Task: estimate the Ziman's formula (on r2SCAN's electron-phonon coupling, with PBEsol's spin-orbit correction) result for Ca2LuCu2Si2S in R-3m (spin-orbit: if heavy).
Answer: temperature coefficient of the phonon-limited resistivity at 300 K (r2SCAN, with any spin-orbit correction) 0.384 % per K

Task: estimate the r2SCAN+U result for CaMo<sub>2</sub>O<sub>4</sub> in Pnma, #62 (temperature: 300) (remark: without scattering by spins).
Answer: maximum directional κ<sub>L</sub> at 300 K from the r2SCAN+U phonon Boltzmann transport equation 15.04 W/mK, average lattice thermal conductivity of the isotopically pure crystal at 300 K (BTE, r2SCAN+U) 10.06 W/mK, r2SCAN+U phonon thermal conductivity in the a direction at 300 K from Boltzmann transport theory 5.65 W/mK, lattice contribution to the thermal conductivity along b at 300 K (Peierls–Boltzmann equation, r2SCAN with a Hubbard U correction) 15.04 W/mK and phonon thermal conductivity in the c direction at 300 K from the BTE with r2SCAN+U force constants 8.54 W/mK

Q: What does Boltzmann equation in PET-MAD, on a structure that the potential relaxed and DFT didn't give for Cs5SiBiAs2 in Pnma (temperature: 300)?
A: The coherence fraction κ<sub>C</sub>/κ<sub>L</sub> at 300 K (MLIP, BTE) is 38.82 %, the 4-phonon scattering normalised by total scattering for heat-transporting modes at 300 K (phonon Boltzmann equation, MLFF) is 11.1 %, the phonon MFP at 50% of cumulative κ<sub>L</sub> at 300 K from the Boltzmann transport equation with an MLIP is 9.0 nm, the BTE-calculated a-axis lattice thermal conductivity κ<sub>L</sub> at T = 300 K using a machine learning potential (MLP) is 0.25 W/mK, the κ<sub>L</sub> along b at 300 K (BTE, MLIP) is 0.35 W/mK and the c-axis lattice thermal conductivity at 300 K from the Boltzmann transport equation with a machine-learned potential is 0.24 W/mK.

Task: estimate the time-dependent r2SCAN result for LiSi<sub>7</sub>B<sub>6</sub> in Cmce, #64.
Answer: energy loss at the strongest EEL peak by time-dependent density functional theory 18.3 eV

Task: estimate the r²SCAN result for Fe<sub>3</sub>Pt(111) surface in Pm-3n, #223.
Answer: surface energy per unit area 2.3 J/m²

Q: What does r2SCAN+D4 give for CdSiTe<sub>3</sub> in P-31m, #162?
A: The volume is 30 A^3/atom.

Q: What does Boltzmann equation in r2SCAN, with In's mass set to 88.9 give for BiInO<sub>3</sub> (bismuth indate) in R3c, #161 (temperature: 300, mass of: In, mass: 88.9)?
A: The relative coherence contribution to the lattice thermal conductivity at 300 K (BTE, r2SCAN, one element's mass changed) is 12.00 %, the four-phonon scattering fraction for heat-carrying modes at 300 K from the Boltzmann transport equation with r2SCAN and an altered atomic mass for one element is 11.5 %, the phonon MFP at 50% κ<sub>L</sub> accumulation at 300 K from the r2SCAN BTE with the atomic mass of one element modified is 40.2 nm, the a-axis lattice thermal conductivity κ<sub>lat</sub> at 300 K with mass substitution on one element (r2SCAN, phonon BTE) is 3.88 W/mK, the phonon thermal conductivity along the b axis at T = 300 K from r²SCAN Boltzmann transport calculations with the mass of one atomic species modified is 3.88 W/mK and the c-axis lattice thermal conductivity at 300 K from the Boltzmann transport equation in r2SCAN with the atomic mass of one element altered is 4.12 W/mK.

Task: estimate the r²SCAN result for Mg<sub>3</sub>Sb<sub>2</sub> (magnesium antimonide) in P-3m1, #164.
Answer: D<sub>calc</sub> 4.02 g/cm^3, E<sub>compound</sub> − E<sub>competing</sub> phases 23 meV atom⁻¹ and cohesion energy 2.54 eV per atom
As measured, it has a density of 4.01 g/cm³ (α, calculated from X-ray cell).

Task: estimate the r²SCAN result for ordered Ga<sub>0.25</sub>Al<sub>0.75</sub>As in P-43m, #215 (temperature: 300).
Answer: largest eigenvalue of κ<sub>lat</sub> (r2SCAN, phonon BTE, T = 300 K) 48.66 W/mK, Tr(κ<sub>L</sub>)/3 of the isotopically pure material at 300 K (BTE, r2SCAN functional) 49.46 W/mK, Γ<sub>4ph</sub>/Γ<sub>total</sub> of heat-carrying phonons at 300 K (r2SCAN, BTE) 11.1 %, mean free path above which phonons carry half of the heat at 300 K (Boltzmann transport, r²SCAN) 296.0 nm, κ<sub>L</sub> along a at 300 K (BTE, r2SCAN) 48.66 W/mK and b-axis lattice thermal conductivity at 300 K from the Boltzmann transport equation with r2SCAN 48.66 W/mK

Q: What does r²SCAN give for the (311) surface of normal spinel Mg2SnO4 in Fd-3m?
A: The surface energy per unit area is 1.8 J/m².

Task: estimate the Meep, on r2SCAN result for Ca<sub>3</sub>MoN<sub>3</sub> in P6<sub>3</sub>/m, #176.
Answer: 193 nm extinction ratio as a wire-grid polarizer 19.2 dB and wire-grid transmittance T at λ = 193 nm 28 %

Q: What does r²SCAN give for Mg<sub>2</sub>Ni<sub>20</sub>GeB<sub>6</sub> in Fm-3m, #225?
A: The volume is 10 A^3/atom.

Q: What does phonons alone in r2SCAN, at 300 K give for Sr<sub>2</sub>Mg<sub>2</sub>Cu<sub>3</sub>Zn<sub>12</sub> in R-3m, #166 (spin-orbit: if heavy)?
A: The resistivity due to electron-phonon scattering at 300 K is 17.29 μΩ cm and the electronic mean free path ℓ at T = 300 K from r²SCAN, with any spin–orbit coupling correction included is 9.5 nm.

Task: estimate the r²SCAN result for NaAuO2 in P21/c.
Answer: D<sub>calc</sub> 7.91 g/cm^3, E<sub>compound</sub> − E<sub>competing</sub> phases -132 meV atom⁻¹ and cohesion energy 3.43 eV per atom

Q: What does Boltzmann equation in r2SCAN+U give for BaSr<sub>2</sub>Y<sub>2</sub>Cu<sub>2</sub>PtO<sub>10</sub> in Cm, #8?
A: The proportion of κ<sub>lat</sub> due to intermode phonon tunnelling at 300 K (Boltzmann transport, r²SCAN+U) is 21.32 % and the mean relative phonon linewidth at 300 K (BTE, r2SCAN+U) is 3.47 %.

Task: estimate the DD-r2SCANH with spin-orbit coupling result for AlSbSe in Pm.
Answer: calculated energy band gap 1.6 eV

Q: What does r2SCAN+rVV10 give for TlPrTe<sub>2</sub>(0001) surface in R-3m, #166 (remark: 4f levels left out)?
A: The ionization energy is 4.1 eV.

Q: What does PBEsol give for TiRe2Al in Fm-3m?
A: The shear modulus μ is 68 GPa and the Young's modulus is 186 GPa.

Q: What does r2SCAN+rVV10 give for Ba2SnO2S2 in I4/mmm?
A: The vertical energy gap from the conduction band edge to the next band up is 2.98 eV, the minimum energy spacing between the highest and second-highest valence bands near the band edge is 0.00 eV, the hole effective mass in the lightest direction is 0.77 m_e, the effective hole mass m<sub>h</sub>* along the direction of largest mass is 4.00 m_e, the magnitude of the exchange splitting of the valence band edge is 0.00 eV and the splitting between the top two valence bands at the VBM is 0.00 eV.

Q: What does Boltzmann equation in r2SCAN+rVV10 give for Ru<sub>2</sub>TiGe in P6<sub>3</sub>/mmc, #194 (remark: without scattering by electrons; metallic, and in good metals electrons carry most of the heat; the lattice part leaves out scattering by electrons, so may be too high)?
A: The ratio of maximum to minimum directional lattice thermal conductivity at 300 K from the Boltzmann transport equation with the r2SCAN functional is 1.24, the 300 K lattice thermal conductivity (LTC) in the lowest-κ direction from r2SCAN Boltzmann transport calculations is 2.83 W/mK and the average lattice thermal conductivity at 300 K (r2SCAN+rVV10) is 3.1 W/mK.
As measured, Ru2TiGe (Fm-3m) has a thermal conductivity of 11.2 W/(m K) (polycrystal, 300 K, less the electrons' part, PPMS thermal transport).

Task: estimate the r²SCAN result for AgBiHfTiO6 in R3.
Answer: B<sub>0</sub> 119 GPa

Q: What does r²SCAN give for 2H-gallium antimonide?
A: The ΔE<sub>f</sub> is -0.2 eV per atom.
In the lab, GaSb (F-43m) shows a formation enthalpy of -41.8 kJ/mol, or -0.217 eV/atom (298 K).

Q: What does r²SCAN give for CaPt<sub>2</sub>Al<sub>2</sub>(102) surface in I4/mmm, #139?
A: The work function Φ is 3.6 eV.

Q: What does HSE06 give for MgZnGeO<sub>4</sub> in P4<sub>1</sub>22, #91?
A: The volume is 10 A^3/atom.

Q: What does Boltzmann equation in r2SCAN give for beta-Y2Si2O7 in C2/m (temperature: 300)?
A: The κ<sub>l</sub>,avg (300 K, phonon BTE, r2SCAN) is 8.83 W/mK, the 300 K lattice thermal conductivity (LTC) in the lowest-κ direction from r2SCAN Boltzmann transport calculations is 6.38 W/mK, the ratio of maximum to minimum directional lattice thermal conductivity at 300 K from the Boltzmann transport equation with the r2SCAN functional is 1.77, the mean phonon Γ/ω at 300 K (r2SCAN BTE) is 1.67 % and the fractional contribution of intermode tunnelling to κ<sub>ph</sub> at T = 300 K from the phonon Boltzmann equation in r2SCAN is 3.18 %.
Measurements on Y2Si2O7 (C2/m) find a thermal conductivity of 6.3 W/(m K) (polycrystal, 295 K, steady-state thermoreflectance).

Q: What does r²SCAN give for Sc<sub>3</sub>O<sub>4</sub> in Fd-3m, #227?
A: The smallest principal plasma frequency ħω_p is 2.84 eV, the plasma frequency anisotropy ω<sub>p</sub>,mid/ω<sub>p</sub>,max along the principal axes is 1, the solar absorption efficiency of a flat surface is 62 %, the luminous transmittance in daylight (10 nm film) is 96 %, the −ε′/ε″ (633 nm) is 0.03 and the spectral reflectance at 633 nm is 19 %.

Q: What does r²SCAN give for Pd<sub>2</sub>Ga<sub>3</sub>Ge in P-4m2, #115?
A: The shear modulus μ is 18 GPa and the Young's modulus is 52 GPa.

Task: estimate the PBEsol result for Fe6Be3Ga2Si5 in P4/mmm (remark: the magnetic order is undecided).
Answer: highest magnetic moment on any atom 0.08 μ_B, saturation magnetization 0.01 T, spin polarization ratio at the Fermi energy (absolute value) 34 % and energy change from FM to the most stable non-FM ordering 0.0 meV per magnetic atom

Q: What does HSE06 give for Sc<sub>2</sub>Si<sub>4</sub>O<sub>11</sub> in C2, #5?
A: The calculated E<sub>g</sub>^dir is 6.68 eV.

Q: What does r²SCAN give for Sc<sub>7</sub>O<sub>2</sub>N<sub>5</sub> in C2/m, #12?
A: The volume is 11 A^3/atom.

Task: estimate the r2SCAN+rVV10 result for K<sub>2</sub>MnV<sub>2</sub>O<sub>7</sub> in P-42<sub>1</sub>m, #113 (temperature: 300).
Answer: Γ<sub>4ph</sub>/Γ<sub>total</sub> of heat-carrying phonons at 300 K (r2SCAN, BTE) 29.1 % and mean free path above which phonons carry half of the heat at 300 K (Boltzmann transport, r²SCAN) 5.1 nm

Task: estimate the r2SCAN+U result for IrVO<sub>4</sub> in I4<sub>1</sub>md, #109 (without spin polarization).
Answer: volume 10 A^3/atom